Simulation summary

N5Ru2Zr8 [P4/mmm] was studied in r²SCAN, where its volume equals 14 A^3/atom. Within r²SCAN, As3Co10 [P6_3/mmc] is found to have a volume of 14 A^3/atom. orthorhombic MnP [Pnma] was studied in r²SCAN, where its volume equals 12 A^3/atom. As measured, MnP (Pnma) has a volume of 12.34 Å³/atom (diffraction). CeN6ZnZr3 [Cmc2_1] was studied in r²SCAN, where its volume equals 13 A^3/atom. O3PtSe [C2/m] was studied in HSE06+D3, where its volume equals 15 A^3/atom. AsB [P4_2/mnm] was studied in r²SCAN, where its volume equals 14 A^3/atom. In experiments on AsB (F-43m), the volume is 13.63 Å³/atom (diffraction). Al2BeO4 [Pmma] was studied in r²SCAN, where its volume equals 8 A^3/atom. Experimentally, Al2BeO4 (Pnma) has a volume of 8.16 Å³/atom (diffraction). Within HSE06, SnGeSiO6 [P42nm] is found to have a volume of 10 A^3/atom. Within r²SCAN, Mg14CdZnO16 [P4/mmm] is found to have a volume of 10 A^3/atom. Ti2PSe2 [P63/mmc] was studied in r²SCAN, where its volume equals 20 A^3/atom. Within r²SCAN, Pd6PtGeTe2 [I4mm] is found to have a volume of 17 A^3/atom. Within PBE0, C2CaO6Zn [P-42_1m] is found to have a volume of 12 A^3/atom.